First-principles data

Task: estimate the r²SCAN+rVV10 result for fcc cobalt.
Answer: elastic constant C12 183.1 GPa, elastic constant C44 177.0 GPa and maximum spin magnetic moment on a single atom 1.931 μ_B
Experiment gives Co (Fm-3m) a C12 of 160 GPa (298 K) and a C44 of 92 GPa (298 K). Experiment gives Co (cubic close-packed (fcc), nanocrystalline, Fm-3m) an ordered moment of 1.8 μB (film, 21.6 nm, for Co, 300 K, SQUID magnetometry).

Task: estimate the PBEsol result for B2 CoAl (Pm-3m) (on the lattice of CoFe).
Answer: elastic constant C12 150.1 GPa, elastic constant C44 165.3 GPa and maximum spin magnetic moment on a single atom 0.000 μ_B

Task: estimate the r2SCAN result for γ-nickel.
Answer: elastic constant C12 181.8 GPa, elastic constant C44 146.3 GPa and maximum spin magnetic moment on a single atom 0.721 μ_B
As measured, it has a C12 of 147 GPa (fcc, single crystal), a C44 of 124.7 GPa (cubic, single crystal, 298 K) and an ordered moment of 0.6 μB (for Ni, reduced to saturation at 0 K).

Q: What does PBE give for L12 Fe₃Pt?
A: The elastic constant C12 is 168.5 GPa, the elastic constant C44 is 63.20 GPa, the maximum spin magnetic moment on a single atom is 2.720 μ_B and the ν (Hill average) is 0.420.
When it is measured, the ordered moment is 2.7 μB (ordered fcc, for Fe).